DFT results

dolomite-type CaSn(BO$_3$)$_2$ by PBEsol → mean atomic volume 11.0 A^3/atom; vs observed: volume = 10.96 Å³/atom (diffraction)
hcp Sc, (10-10)-oriented surface by PBE → E$_{vac}$ − E$_F$ 3.51 eV; vs observed: Sc (hcp, P63/mmc): work function = 3.5 eV
Ta$_4$N$_5$ in I4/m by r2SCAN+rVV10 → net spin moment 0.00 Bohr magnetons per atom
YWO4Br in C2/m by DD-r2SCANH with spin-orbit coupling → computed bandgap 4.47 eV
C14 Laves phase KAg$_2$, (0001)-oriented surface by r2SCAN → E$_{vac}$ − E$_F$ 2.28 eV
CeZr$_3$Sb in P4/nmm by r2SCAN+rVV10 (remark: the magnetic order is undecided) → net spin moment 0.00 Bohr magnetons per atom
NV (charge state −1, cap = Ge, side = back = Sn) in zinc-blende SiC with strain components (0%, +2%, +2%) by r2SCAN hyperfine tensor → dipolar coupling constant b for ¹³C on site C1 20.0 MHz
Ca$_5$Sb$_3$F in P6$_3$/mcm by r2SCAN → enthalpy of formation -1.74 eV atom⁻¹
Sc$_2$Pt$_2$In in P4/mbm, (201)-oriented surface by RPBE → RPBE-calculated carbon adsorption energy ΔE_C* 2.72 eV
KTeF5 in P4/nmm by r2SCAN+rVV10 → STH binding energy 1.08 eV, position of the hole polaron level relative to the valence band edge 3.95 eV
RbCeO$_2$F in P4/mmm by r2SCAN+rVV10 → enthalpy of formation -3.27 eV atom⁻¹
Sc$_3$GaO$_6$ in R-3 by PBE0 → computed lowest direct bandgap 7.15 eV, ρ 4.41 g/cm^3
Si: the Si(001) surface with 2 N and 2 H added, structure 0f4954 by our DFT code (PBEsol) → energy difference ΔE with respect to the starting configuration -0.90 eV
brannerite-type ZnV$_2$O$_6$ by r2SCAN+U → mean atomic volume 11.1 A^3/atom; vs observed: ZnV2O6 (C2): volume = 11.07 Å³/atom (diffraction)
YNiIn2 in Cmcm by r2SCAN → enthalpy of formation -0.54 eV atom⁻¹
PbBiO(PO$_4$) in C2/m by r2SCAN → ρ 7.62 g/cm^3, energy above the lowest-energy combination of other phases 15 meV/atom, energy of cohesion 4.73 eV atom⁻¹
InSe: monolayer InSe with 1 F and 2 O added, structure 0bca78 by our DFT code (PBEsol) → energy difference ΔE with respect to the starting configuration -4.64 eV
Ba$_3$O(CO$_4$) in Pnma by HSE06 → computed lowest direct bandgap 5.16 eV
Ni$_5$Ga$_3$Al$_2$ in R-3m by r2SCAN → mean atomic volume 11.8 A^3/atom
GdThCN in P4/mmm by r2SCAN → enthalpy of formation -1.06 eV atom⁻¹
MgCl$_2$ in I-42d by r2SCAN → net spin moment 0.00 Bohr magnetons per atom
ScPt2Al in Fm-3m by r2SCAN → enthalpy of formation -1.18 eV atom⁻¹
Na3WO4I in P63mc, element: Na, temperature: 600, vacancies: 2 by PET-MAD, by classical dynamics (remark: an upper limit) → log₁₀ D$_{tr}$ of Na (or upper bound) at 600 K for a vacancy fraction of 2% on its sublattice (universal-potential MD) -6.68 cm²/s, log₁₀ σ_Na (ionic, 600 K, 2% of Na sites vacant, universal-potential MD, value or upper limit) -2.01 S/cm
antiperovskite Co$_3$AlC by r2SCAN → mean atomic volume 10.3 A^3/atom
KNaMoO$_4$ in Cmcm by r2SCAN → ρ 3.14 g/cm^3, energy above the lowest-energy combination of other phases 32 meV/atom, energy of cohesion 4.93 eV atom⁻¹
YCuS$_2$ in Pnma, (101)-oriented surface by r2SCAN+rVV10 → γ$_{surf}$ 0.71 J/m²
Al$_3$InP$_4$ with a thickness of 1 µm and a doping concentration of 1 × 10¹⁵ cm⁻³ by VASP (PBE) → V$_{BR}$ 61.3 V, ionization threshold energy for electrons 2.89 eV
ScInS$_2$ in R-3m by r2SCAN → ρ 4.10 g/cm^3, energy of cohesion 4.58 eV atom⁻¹
BaLa$_2$PdO$_5$ in P4/mbm by r2SCAN → mean atomic volume 15.7 A^3/atom
GeCl$_4$ in P2$_1$/c by vdW-DF-cx → net spin moment 0.00 Bohr magnetons per atom
LuRu2P2 in I4/mmm by r2SCAN → mean atomic volume 15.2 A^3/atom
tetragonal TlInTe$_2$ in I4/mcm by r2SCAN+rVV10 → net spin moment 0.00 Bohr magnetons per atom